First-principles data

| crystal | symmetry | case | functional | remark | result | experiment |
|---|---|---|---|---|---|---|
| Ti2Ga | P63/mmc | - | LDA | doubtful: it includes the strain energy of another functional's geometry | energy of formation -0.47 eV/atom | formation enthalpy -117 kJ/mol, or -0.4042 eV/atom (powder, 298 K, direct synthesis calorimetry) |
| Fe2Ni3Al5 | C2/m | - | EAM (force field) | - | bulk modulus 74 GPa | - |
| Si3CGe2 | Imm2 | (100)-oriented surface, film 3.6 angstroms in thickness | PBE | - | calculated band gap 0.82 eV | - |
| Pb2SnGeS4 | Pm | nanosheet, number of layers: 2 | LDA | doubtful | work function 2.99 eV | - |
| AlVSe4 | P2/m | - | PBE+D3(BJ) | - | mean spacing of the layers 5.765 Å | - |
| Mg4SnGeSi2N8 | P1 | - | PBE | - | mean electron mass 0.30 m_e | - |
| PdNi | R-3m | (10-10) surface, 4.6 Å film | PBEsol | - | surface energy 2.03 J/m2 | - |
| Ga5AlN4As2 | P3m1 | point defect O(N) (site 2 of 4), site fraction 1/12 | r2SCAN | - | substitution energy -1.19 eV | - |
| Ba2ZrTiO6 | Fm-3m | point defect N(O), x_N = 16.7% | mBJ | - | net spin moment of the cell 1 μB; largest spin moment on one atom 0.739 μB | - |
| cotunnite (PbCl2) | Pnma | point defect Sb(Pb), x_Sb = 12.5% | SCAN | - | calculated widest gap near the Fermi level 2.046 eV; calculated gap between filled and empty levels 1.224 eV | PbCl2 (Pnma): band gap 4.86 eV (probably a direct gap, at an unstated temperature, from optical spectra, on microcrystals embedded in NaCl) |
| TiTaSi4 | P21/m | point defect Va(Si)^{×} (site 4 of 4), 24-atom supercell, elemental reference states | PBE | - | defect formation energy 0.38 eV | - |
| In2Ga2SSe3 | Cm | sheet, 2 layers | HSE06@PBE | doubtful | ionization energy 6.35 eV | - |